{"formula": "MgLiP", "sg": "P4/nmm", "xc": "HSE12", "compression modulus [GPa]": 63}
{"formula": "triclinic C12H4P2Se2", "sg": "No. 2", "case": "under 2 GPa", "xc": "PBEsol+D3(BJ)", "calculated Eg^dir [eV]": 0.584}
{"formula": "rhombohedral Al2Au2Li2Sr", "sg": "No. 166", "xc": "hybrid DFT (HSE06)", "calculated energy gap [eV]": 0.0}
{"formula": "rhombohedral F2NpO2", "sg": "No. 166", "case": "[11-20] axis strained uniaxially by +3%", "xc": "HISS", "calculated energy gap [eV]": 5.4}
{"formula": "tetragonal GeHfRu4Zn2", "sg": "No. 123", "xc": "PBEsol+DMFT", "maximum dynamically screened moment of a d shell in the paramagnetic state [μB]": 0.159, "largest unscreened (instantaneous) d-shell local moment [μB]": 1.445, "quasiparticle mass renormalisation": 1.228}
{"formula": "rhombohedral BBe2F2KO3", "sg": "No. 155", "case": "relaxed from the R32 structure", "measured": "volume 11.78 Å³/atom (diffraction)", "xc": "DFT (r2SCAN)", "volume per atom [Å³ per atom]": 12}
{"formula": "tetragonal Cu2Gd2S5", "sg": "No. 84", "xc": "DFT (PBEsol)", "calculated density [g/cm^3]": 5.638, "average nearest-neighbor distance [Å]": 2.433, "lattice parameter a [Å]": 7.439, "unit-cell edge length c [Å]": 6.406, "avg. NN distance at the Gd site (8 neighbors) [Å]": 2.853}
{"formula": "cubic GdZn2", "sg": "No. 227", "case": "[110] axis strained uniaxially by +1%", "xc": "DFT (PBEsol)", "net magnetization [μ_B/atom]": 0.0}